Simulation summary

MACE-MPA-0 (machine-learned potential) predicts that NbRu2Al (P4/mmm) has an E_form of -0.57 eV per atom.
LAK gives the (001) surface plane of lithium nitride hydride (I41/a) (9.8 Å slab) (remark: doubtful: it includes the strain energy of another functional's geometry) a γ_surf of 0.83 J/m².
r2SCAN+rVV10 predicts that Ru substituting for Ta (site 4 of 4) in Ta5NbN6 (Cm) (1 in 10) has a mean density of states in a window of roughly ±0.4 eV centred on E_F of 0.218 states/eV per atom.
PBE+D3 predicts that CeAlSi (I41md) has a mean density of states in a window of roughly ±0.2 eV centred on E_F of 1.963 states/eV per atom, a spin polarization around the Fermi energy of 64.84 % and a largest local spin magnetic moment μ_spin of 0.594 Bohr magnetons. In the lab, CeAlSi (I41md) shows an ordered moment of 1.2 μB (single crystal, for Ce, 1.4 K, single-crystal neutron diffraction).
LDA gives a sheet of WSeTe (P63mc) (layer count 4) (remark: doubtful: so small a gap may close between the k-points) a theoretical energy band gap of 0.03 eV.
MACE-MPA-0+D3(BJ) (machine-learned potential) predicts that the (10-11) surface of ilmenite CdTiO3 (R-3) (4.3 Å film) has a γ_surf of 1.20 J/m².
PBE predicts that the (110) surface plane of RhPtAl2 (P4/mmm) (4.4 Å slab) has a mean density of states in a window of roughly ±0.2 eV centred on E_F of 0.521 states/eV per atom.
PBE gives HfGeSi4N8 (P1) (remark: doubtful: it includes the strain energy of another functional's geometry) an E_form of -0.72 eV per atom.
PBE+D3(BJ) gives WMo2Se6 (Cm) a theoretical minimum direct band gap of 1.370 eV.
LDA gives a (110) film of NaBi (film thickness ~12 Å, {100}-oriented with respect to the parent cubic axes, Cd in place of the outermost Na) a theoretical energy band gap of 0.00 eV.
LDA gives substitutional silicon on the arsenic site (SiAs) (site 1 of 3) in Ga2PAs (Pm) (1/6 substitution) (remark: doubtful: it includes the strain energy of another functional's geometry) an energy of substitution of 1.39 eV.
LDA gives the (11-20) surface of ZrMoN2 (P-6m2) (7.4 Å film) a mean density of states in a window of roughly ±0.2 eV centred on E_F of 0.716 states/eV per atom.
PBE predicts that BaAl2TiO6 (R-3) has a conduction-band effective mass of 2.40 m_0.
LDA gives caesium hexafluorotitanate (P-3m1) a volume of 16.5 Å³/atom. In experiments on it, the volume is 18.59 Å³/atom (295 K, diffraction).
PBEsol predicts that the (110) surface plane of AlCu (P4/mmm) (9.8 Å slab) has a mean density of states in a window of roughly ±0.2 eV centred on E_F of 0.387 states/eV per atom.
PBE predicts that the (100) surface plane of LaIr2Si2 (I4/mmm) (4.1 Å slab) has a mean nearest-neighbour distance of 2.452 Å, a film thickness t from the outermost nuclear positions of 2.289 Å and a minimum distance between any two atoms of 2.332 Å.
PBE predicts that a neutral aluminum vacancy (VAl) in InAlO3 (C2/m) (supercell size: 30 atoms) has a total spin magnetic moment of the cell of 3.001 Bohr magnetons and a largest local spin magnetic moment μ_spin of 0.588 Bohr magnetons.
SCAN predicts that substitutional hafnium on the tantalum site (HfTa) in TaNbN2 (Imm2) (1/9 substitution) (remark: doubtful) has a total spin magnetic moment of the cell of 0.406 Bohr magnetons and a largest local spin magnetic moment μ_spin of 0.030 Bohr magnetons.
PET-OMat-S (machine-learned potential) gives Ti2ZrCN2 (P3m1) an elastic modulus C44 of 166.6 GPa, a VRH Poisson's ratio of 0.241, a polycrystalline longitudinal elastic wave velocity v_l of 8.823 km s⁻¹, a transverse elastic wave velocity in the polycrystal of 5.156 km s⁻¹ and a Debye temperature from elastic constants of 772.1 K.
LDA predicts that MgCu2ZrC2 (P4/mmm) has a mean density of states in a window of roughly ±0.4 eV centred on E_F of 0.440 states/eV per atom.
LDA predicts that substitutional bismuth on the zinc site (BiZn) in CdZnSeTe (R3m) (1/7 substitution) has an energy of substitution of 1.53 eV.
MS2 predicts that substitutional carbon on the nitrogen site (CN) (site 5 of 8) in GaAlN2 (P3m1) (12.5% C-doped) (remark: doubtful) has a total spin magnetic moment of the cell of 0.234 Bohr magnetons and a largest local spin magnetic moment μ_spin of 0.074 Bohr magnetons.
SevenNet-0 (machine-learned potential) gives the (001) surface plane of tricobalt tetraselenide (C2/m) (10.6 Å slab) a γ_surf of 0.80 J/m².
r2SCAN+D3(BJ)-ATM predicts that tetragonal SrTiO3 (I4/mcm) has a volume of 11.8 Å³/atom. In experiments on SrTiO3 (I4/mcm), the volume is 11.84 Å³/atom (diffraction).
HSE06 gives a sheet of GeSb2Te4 (R3m) (2 layers) (remark: doubtful: the gap is so narrow that the bands may be crossed or inverted) a theoretical energy band gap of 0.07 eV.
PBEsol gives BaSr2Sc2S6 (I4mm) a volume of 25.4 Å³/atom.
PBEsol predicts that the (100) surface plane of Ga3As2Sb (Imm2) (4.1 Å slab) has a theoretical minimum direct band gap of 1.478 eV.
PBEsol gives Rb3Cr2Cl9 (P63/mmc) a unit-cell parameter a of 6.940 Å and a c-axis length of 17.66 Å. In experiments on it, a = 6.988, c = 17.633 Å (single crystal, 296 K, single-crystal X-ray diffraction).
PET-OMat-S (machine-learned potential) gives Ta2NbC3 (Immm) a bulk elastic modulus of 307 GPa.
HSE06@PBE gives the (11-20) surface plane of InAlN2 (R3m) (5.0 Å slab) an electron affinity of 4.20 eV.
PBEsol predicts that zinc tin antimonide (R3m) has a volume of 30.9 Å³/atom.
r2SCAN+rVV10 gives substitutional bismuth on the molybdenum site (BiMo) (site 1 of 4) in Mo4SSeTe6 (Pm) (1/8 substitution) (remark: doubtful) a total spin magnetic moment of the cell of 0.114 Bohr magnetons and a largest local spin magnetic moment μ_spin of 0.083 Bohr magnetons.